Simulation summary

| Compound | Symmetry | System | experimental value | Theory | Remark | Result |
|---|---|---|---|---|---|---|
| HfZrSeS3O2 | - | 2D sheet, strained -1% along both in-plane axes | - | DFT (PBE) | doubtful | ionization potential 5.14 eV |
| ScAl3C3 | P63/mmc | +0.75% biaxial strain in the (0001) plane | - | r2SCAN meta-GGA | without LO-TO splitting | highest phonon wavenumber at q = 0 (without LO–TO splitting) 846 1/cm |
| Pb2Si3C4Ge | P3m1 | - | - | r²SCAN+rVV10 | - | D(E) averaged from about 0.2 eV below to about 0.2 eV above E_F 0.146 states/eV per atom |
| CuAlSSe | R3m | - | - | HSE06+D4 | - | calculated minimum direct band gap 1.175 eV |
| rhombohedral ordered ScTe0.5Se0.5 | R-3m | at the lattice parameters of Bi2TeSe | - | optB88-vdW | - | calculated band gap 0.00 eV |
| cubic Cs2RuCl6 | Fm-3m | -0.75% strain applied along the [001] axis | - | DFT (PBE) | - | largest local spin magnetic moment μ_spin 1.343 μ_B |
| rhombohedral ScBiFe2O6 | R3 | ferromagnetic | - | DFT-LDA | - | lattice parameter a 5.232 Å; length of lattice vector c 13.38 Å; ρ 7.248 g/cc; average nearest-neighbor distance ⟨d_NN⟩ 1.966 Å |
| rhombohedral ordered In0.5Ga0.5N | R3m | (0001) biaxial strain, ε_∥ = -3.6%, ε_⊥ = 0 | In0.5Ga0.5N (alloy, wurtzite, P63mc): band gap = 1.75 eV (film, 295 K, optical absorption) | HSE06@PBE | - | calculated band gap 1.23 eV |
| rhombohedral TiSi5N8 | R-3m | - | - | r2SCAN meta-GGA | doubtful: it includes the strain energy of another functional's geometry | formation energy per atom -1.14 eV/atom |
| rhombohedral Mn2Ni4PbGa | R-3m | - | - | MACE-MPA-0 (machine-learned potential) | - | bulk modulus K 127 GPa |
| orthorhombic ordered AlP0.5As0.5 | Ima2 | - | - | PET-OMAD-S (machine-learned potential) | - | G_VRH 38.52 GPa; E_Hill 98.85 GPa; maximum phonon frequency at Γ (simulation cell) 409.8 1/cm; energy relative to the ordered P-4m2 structure 0.710 meV atom⁻¹ |
| Ta2GeO2 | - | 2D sheet | - | DFT (PBEsol) | - | average nearest-neighbor distance ⟨d_NN⟩ 2.064 Å; thickness d from the bottommost to the topmost atom 6.934 Å; lattice parameter a 3.012 Å; mean distance d_avg of the 2 nearest atoms from the Ta site 1.886 Å |
| tetragonal TaGeSi | I4mm | - | - | r2SCAN meta-GGA | - | D(E) averaged from about 0.2 eV below to about 0.2 eV above E_F 0.264 states/eV per atom; avg. Fermi velocity v_F 8.125 10⁵ m/s |
| trigonal GaY2BN4 | P3m1 | - | - | DFT (PBEsol) | - | CBM effective mass 0.16 mₑ |
| beta-WB | Cmcm | - | a = 3.19 Å (oC8, on the paper's own axes), density = 16 g/cm³ (β) | r2SCAN meta-GGA | - | lattice parameter a 3.165 Å; length of lattice vector b 8.465 Å; length of lattice vector c 3.098 Å; ρ 15.58 g/cc; average nearest-neighbor distance ⟨d_NN⟩ 2.094 Å; d_min(B–first shell) 1.864 Å |
| rhombohedral ordered Cd0.2Hg0.8S | R3m | - | - | BLYP | - | average volume per atom 28.8 Å³/atom |
| GaS | - | 2D sheet | - | r²SCAN+D3(BJ) | - | ionization potential 6.52 eV |
| trigonal GaB2N2P | P3m1 | at a pressure of 10 GPa | - | PET-OMat-S (machine-learned potential) | - | average volume per atom 9.4 Å³/atom |
| Ni5Te8 | P-3m1 | +0.8% biaxial strain in the (11-20) plane | - | DFT (PBE) | - | D(E) averaged from about 0.4 eV below to about 0.4 eV above E_F 0.611 states/eV per atom; strain energy per atom 0.807 meV atom⁻¹; average in-plane stress (tensile positive) 0.775 GPa |
| anti-CdI2-type W2C | - | - | - | DFT (PBEsol) | - | bulk modulus K 335 GPa |
| monoclinic HfMoO5 | Pm | - | - | DFT-LDA | - | hole effective mass (harmonic mean over directions) 1.990 mₑ |
| monoclinic ordered In0.4Ga0.6As | C2 | - | - | DFT (PBE) | - | formation energy per atom -0.30 eV/atom |
| NiZnSb | F-43m | - | - | r2SCAN meta-GGA | - | D(E) averaged from about 0.2 eV below to about 0.2 eV above E_F 0.361 states/eV per atom; avg. Fermi velocity v_F 8.869 10⁵ m/s |
| trigonal CaCd2Sb2 | P-3m1 | - | - | DFT (PBE) | - | min. optical phonon freq. at Γ (imag. as negative) 45.20 1/cm |
| hexagonal Gd3AgSnTe7 | P63 | - | - | PBE+U | - | largest local spin magnetic moment μ_spin 6.900 μ_B |
| ZrSSe | - | sheet | - | rSCAN | doubtful | CBM depth below vacuum 5.14 eV |
| SnZnO2 | Cmc21 | - | - | DFT-LDA | - | CBM effective mass 0.21 mₑ |
| hexagonal CaCdZn10 | P6/mmm | +1.2% strain applied along the [11-20] axis | - | MACE-MPA-0 (machine-learned potential) | - | average volume per atom 17.5 Å³/atom |
| Co8GeSi7 | Cm | - | - | r2SCAN meta-GGA | - | D(E) averaged from about 0.4 eV below to about 0.4 eV above E_F 0.285 states/eV per atom; spin polarization P close to the Fermi level -6.99 %; largest local spin magnetic moment μ_spin 0.551 μ_B |
| tetragonal TiWO5 | I4mm | - | - | r²SCAN+rVV10 | - | formation energy per atom -2.57 eV/atom |
| Li2AuAl3O6 | C2/m | - | - | DFT (PBEsol) | doubtful: it includes the strain energy of another functional's geometry | formation energy per atom -2.34 eV/atom |
| BaCaTiNbO6 | P4mm | at 15 GPa | - | LAK | - | DOS at E_F 0.198 states/eV per atom |